Simulation summary

GaTi17O36 [Cmmm]
functional: r2SCAN
magnetization M: 0.00 Bohr magnetons per atom

Ga(NH2)F2 [#9]
functional: r2SCAN
magnetization M: 0.00 Bohr magnetons per atom

Sr5CaIr4O18 [P1]
functional: r2SCAN
magnetization M: 0.00 Bohr magnetons per atom

Sr8Ca7CuO16 (strontium calcium copper oxide) [#1]
functional: r2SCAN
remark: the magnetic order is undecided
magnetization M: 0.03 Bohr magnetons per atom

RbSr2NF2 [#164]
functional: r2SCAN+rVV10
magnetization M: 0.00 Bohr magnetons per atom

Fe3Sn [R-3m]
functional: r2SCAN
magnetization M: 1.99 Bohr magnetons per atom
lab value: Fe3Sn (P63/mmc): net moment = 1.7 μB/atom (at 2 K, by SQUID magnetometry, on a single crystal)

GeS2 [#166]
functional: r2SCAN+rVV10
magnetization M: 0.00 Bohr magnetons per atom

Rh7CuGe8 [Cm]
functional: r2SCAN
magnetization M: 0.00 Bohr magnetons per atom